{"formula": "YCo₄As₃", "sg": "P4/mmm, no. 123", "xc": "GGA-PBE", "largest site-resolved magnetic moment [μ_B]": 0.14, "saturation magnetisation μ_0M_s [T]": 0.05, "absolute DOS spin polarization at EF [%]": 32, "energy by which FM order is favored over the best competing order [meV per magnetic atom]": 1}
{"formula": "V₆SeS₁₁", "sg": "Pm, no. 6", "xc": "r2SCAN+rVV10", "remark": "the magnetic order is undecided", "largest site-resolved magnetic moment [μ_B]": 0.93, "saturation magnetisation μ_0M_s [T]": 0.00, "energy by which FM order is favored over the best competing order [meV per magnetic atom]": -1}
{"formula": "YCu₃Ga₄O₁₂", "sg": "C2/m, no. 12", "xc": "r2SCAN meta-GGA", "largest site-resolved magnetic moment [μ_B]": 0.99, "saturation magnetisation μ_0M_s [T]": 0.00, "energy by which FM order is favored over the best competing order [meV per magnetic atom]": -10}
{"formula": "Sr₂La₃Ge₃", "sg": "P6₃/mcm, no. 193", "xc": "r2SCAN meta-GGA", "largest site-resolved magnetic moment [μ_B]": 0.08, "absolute DOS spin polarization at EF [%]": 21}
{"formula": "BeMnCrO₄", "sg": "Pnma, no. 62", "xc": "r2SCAN meta-GGA", "largest site-resolved magnetic moment [μ_B]": 3.25, "saturation magnetisation μ_0M_s [T]": 0.00, "energy by which FM order is favored over the best competing order [meV per magnetic atom]": -35}
{"formula": "Li₃IrO₄", "sg": "Cmmm, no. 65", "xc": "r2SCAN meta-GGA", "largest site-resolved magnetic moment [μ_B]": 0.76, "saturation magnetisation μ_0M_s [T]": 0.00, "energy by which FM order is favored over the best competing order [meV per magnetic atom]": -12}
{"formula": "Cs2FeO3", "sg": "C2/c", "xc": "r2SCAN meta-GGA", "largest site-resolved magnetic moment [μ_B]": 2.90, "saturation magnetisation μ_0M_s [T]": 0.00, "energy by which FM order is favored over the best competing order [meV per magnetic atom]": -103}
{"formula": "Ag₃Sb₄O₁₃", "sg": "R3m, no. 160", "xc": "r2SCAN meta-GGA", "remark": "the magnetic order is undecided", "largest site-resolved magnetic moment [μ_B]": 1.12, "saturation magnetisation μ_0M_s [T]": 0.00, "energy by which FM order is favored over the best competing order [meV per magnetic atom]": -1}
{"formula": "GdLuCu2Se4", "sg": "Pc", "xc": "r2SCAN+rVV10", "largest site-resolved magnetic moment [μ_B]": 6.99, "saturation magnetisation μ_0M_s [T]": 0.00, "energy by which FM order is favored over the best competing order [meV per magnetic atom]": -1}
{"formula": "TlV₂O₅", "sg": "P4/n, no. 85", "xc": "r2SCAN meta-GGA", "largest site-resolved magnetic moment [μ_B]": 0.60, "saturation magnetisation μ_0M_s [T]": 0.00, "energy by which FM order is favored over the best competing order [meV per magnetic atom]": -10}
{"formula": "RbV₂HS₂", "sg": "P4/mmm, no. 123", "xc": "r2SCAN+rVV10", "largest site-resolved magnetic moment [μ_B]": 1.61, "saturation magnetisation μ_0M_s [T]": 0.00, "energy by which FM order is favored over the best competing order [meV per magnetic atom]": -395}
{"formula": "LiCrTcO₄", "sg": "P2₁, no. 4", "xc": "r2SCAN+U", "largest site-resolved magnetic moment [μ_B]": 2.38, "saturation magnetisation μ_0M_s [T]": 0.00}
{"formula": "MnCoIrSb", "sg": "F-43m, no. 216", "xc": "r2SCAN meta-GGA", "largest site-resolved magnetic moment [μ_B]": 3.86, "saturation magnetisation μ_0M_s [T]": 1.17, "absolute DOS spin polarization at EF [%]": 100, "energy by which FM order is favored over the best competing order [meV per magnetic atom]": 67}
{"formula": "Mn2FeMoO6", "sg": "R3", "xc": "r2SCAN meta-GGA", "largest site-resolved magnetic moment [μ_B]": 4.01, "saturation magnetisation μ_0M_s [T]": 0.43, "energy by which FM order is favored over the best competing order [meV per magnetic atom]": -101, "experiment": "ordered moment = 3.8 μB (for Mn, 10 K, powder neutron diffraction)"}
{"formula": "Lu₂Co₃OsSi₄", "sg": "P-4m2, no. 115", "xc": "r2SCAN meta-GGA", "largest site-resolved magnetic moment [μ_B]": 0.59, "saturation magnetisation μ_0M_s [T]": 0.00, "absolute DOS spin polarization at EF [%]": 0.0, "energy by which FM order is favored over the best competing order [meV per magnetic atom]": -6}
{"formula": "NiCrO3", "sg": "R-3", "xc": "r2SCAN meta-GGA", "largest site-resolved magnetic moment [μ_B]": 1.70, "saturation magnetisation μ_0M_s [T]": 0.00}
{"formula": "Na2MnH2O", "sg": "Cc", "xc": "HSE06 hybrid DFT", "largest site-resolved magnetic moment [μ_B]": 3.72, "saturation magnetisation μ_0M_s [T]": 0.00, "energy by which FM order is favored over the best competing order [meV per magnetic atom]": -152}
{"formula": "Y₃FeNi₈", "sg": "R-3m, no. 166", "xc": "r2SCAN meta-GGA", "largest site-resolved magnetic moment [μ_B]": 2.82, "saturation magnetisation μ_0M_s [T]": 0.29, "absolute DOS spin polarization at EF [%]": 62, "energy by which FM order is favored over the best competing order [meV per magnetic atom]": 63.9}
{"formula": "KAgFe2Te4", "sg": "P2", "xc": "r2SCAN meta-GGA", "largest site-resolved magnetic moment [μ_B]": 3.35, "saturation magnetisation μ_0M_s [T]": 0.00, "energy by which FM order is favored over the best competing order [meV per magnetic atom]": -305}
{"formula": "Mn₂OF₃", "sg": "Imma, no. 74", "xc": "r2SCAN+U", "largest site-resolved magnetic moment [μ_B]": 4.06, "saturation magnetisation μ_0M_s [T]": 1.46, "energy by which FM order is favored over the best competing order [meV per magnetic atom]": 4}
{"formula": "Cs₃GdCl₆", "sg": "P2₁/c, no. 14", "xc": "GGA-PBE", "largest site-resolved magnetic moment [μ_B]": 6.89, "saturation magnetisation μ_0M_s [T]": 0.20, "energy by which FM order is favored over the best competing order [meV per magnetic atom]": 0.0}
{"formula": "Rb₂Gd₄Cu₄S₉", "sg": "C2/m, no. 12", "xc": "r2SCAN meta-GGA", "largest site-resolved magnetic moment [μ_B]": 6.95, "saturation magnetisation μ_0M_s [T]": 0.00, "energy by which FM order is favored over the best competing order [meV per magnetic atom]": -3}
{"formula": "AgEuSeF", "sg": "P4/nmm, no. 129", "xc": "r2SCAN meta-GGA", "largest site-resolved magnetic moment [μ_B]": 6.73, "saturation magnetisation μ_0M_s [T]": 1.03, "absolute DOS spin polarization at EF [%]": 91, "energy by which FM order is favored over the best competing order [meV per magnetic atom]": 2}
{"formula": "EuIrSn₂", "sg": "Cmcm, no. 63", "xc": "DFT-LDA", "largest site-resolved magnetic moment [μ_B]": 6.64, "saturation magnetisation μ_0M_s [T]": 0.00, "absolute DOS spin polarization at EF [%]": 0.0, "energy by which FM order is favored over the best competing order [meV per magnetic atom]": -2}